Task: estimate the HSE result for monoclinic ordered HfTe0.25Se0.75 [C2].
Answer: mixing energy relative to HfSe and HfTe in the I41md structure 42.66 meV per atom

Task: estimate the HSE result for YAg2In4 [P4/mmm].
Answer: V/N 23 Å^3/atom

Q: What does MACE-MPA-0 (machine-learned potential) give for cubic SnFeRuZr [F-43m]?
A: The isotropic aggregate V_P is 5.599 km s⁻¹, the speed of sound (shear waves, polycrystal) is 3.030 km s⁻¹ and the elastic-constant Debye temperature T_D is 397.7 K.

Q: What does r²SCAN give for Ru2CuPtO8 [Immm] (-1.5% biaxial strain in the (100) plane, other dimensions held) (remark: without LO-TO splitting)?
A: The highest Γ-point phonon frequency is 781 cm⁻¹.

Task: estimate the GGA-PBEsol result for rhombohedral CuCo3W2 [R-3m] (on the lattice of Nb2Co3Cu).
Answer: magnetic moment 0.3 μ_B/atom

Q: What does vdW-DF-cx give for tetragonal ZnAuAg2Ba [I4mm] (remark: doubtful: it includes the strain energy of another functional's geometry)?
A: The formation enthalpy is -0.3 eV atom⁻¹.

Task: estimate the LDA result for trigonal CsGeSbI6 [P312] (remark: doubtful: it relaxed to a cell whose proportions differ from the given one's by over 8%).
Answer: elastic-constant Debye temperature T_D 87.81 K

Q: What does WC give for rhombohedral Mo2NbTiO6 [R3]?
A: The magnetic moment is 0.2 μ_B/atom.

Task: estimate the r²SCAN result for rhombohedral Li2CsAsBr6 [R-3].
Answer: frequency of the lowest Γ-point optical mode (negative values denote imaginary frequencies) 32.24 cm⁻¹, average electronic part of the relative permittivity 3.257, polarization-averaged long-wavelength refractive index 1.805 and birefringence (n_e − n_o) -0.216

As measured, InS (Pnnm) has a highest zone-centre phonon of 317.6 cm⁻¹ (single crystal, 300 K, Raman scattering).
Q: What does LDA give for orthorhombic InS (indium monosulfide) [Fmm2] (remark: without LO-TO splitting)?
A: The highest Γ-point phonon frequency is 299 cm⁻¹.

Q: What does r²SCAN give for tetragonal Ru2MoTi3 [P4/mmm]?
A: The room-temperature resistivity is 14 micro-ohm cm.

Task: estimate the GGA-PBEsol result for Pb3PtS7Te [R3m] (remark: without LO-TO splitting).
Answer: highest Γ-point phonon frequency 327 cm⁻¹

Q: What does GGA-PBEsol give for Ba2AgAuO4 [C2/m] (remark: doubtful)?
A: The average electronic part of the relative permittivity is 6.040 and the polarization-averaged long-wavelength refractive index is 2.458.

Q: What does HSE give for B2 ruthenium aluminide [Pm-3m] (+4.5% shear strain between [001] and [110]) (remark: without LO-TO splitting)?
A: The highest Γ-point phonon frequency is 350 cm⁻¹.

Q: What does r²SCAN give for Ba3Lu4O9 [R32]?
A: The frequency of the lowest Γ-point optical mode (negative values denote imaginary frequencies) is 24.35 cm⁻¹, the average electronic part of the relative permittivity is 4.023, the polarization-averaged long-wavelength refractive index is 2.006 and the birefringence (n_e − n_o) is 0.043.

Task: estimate the SevenNet-0 (machine-learned potential) result for rhombohedral Sn4Ag2Pd [R-3m].
Answer: frequency of the lowest Γ-point optical mode (negative values denote imaginary frequencies) 36.41 cm⁻¹